DFT results

Task: estimate the PET-MAD-S 1.6 (machine-learned potential) result for rhombohedral magnesium hafnium fluoride (MgHfF6) (R-3) (remark: without LO-TO splitting).
Answer: maximum zone-center phonon frequency (no LO-TO splitting) 649 cm⁻¹

Q: What does rev-vdW-DF2 give for cubic Au-In compound Au3In (Pm-3m)?
A: The volume is 18.5 Å3/atom.
In the lab, Au3In (Pmmn) shows a volume of 17.98 Å³/atom (diffraction).

Task: estimate the GGA-PBEsol result for tetragonal Mg-Sc-Rh compound MgScRh (I4mm) (remark: doubtful).
Answer: DOS within ~0.2 eV of E_F 0.303 states/eV per atom, Fermi velocity averaged over the Fermi surface 2.596 10⁵ m/s, intraband plasma frequency ω_p (E ∥ c) 2.306 eV and (ρλ)_c 35.01 10⁻¹⁶ Ω m²

Task: estimate the GAM result for NaInH4 (Cmcm) (remark: doubtful: it relaxed to a cell whose proportions differ from the given one's by over 8%).
Answer: ΔE_f 0.10 eV/atom